Calculated properties

Crystal; Symmetry; System; Method; Volume [Å³ per atom]; lab value
SnSe; #87; -; DFT-HSE06; 34.6; SnSe (Fm-3m): volume = 27.27 Å³/atom (diffraction)
BaSrLa2N2O2; #160; R3m order with 10% unlike pairs; DFT-PBEsol; 19.0; -
SnGeSSe3; #156; +1.6% biaxial strain in the (0001) plane; BEEF-vdW; 26.9; -
Cs2TaI6; P-3m1; -; DFT-r2SCAN; 44.0; -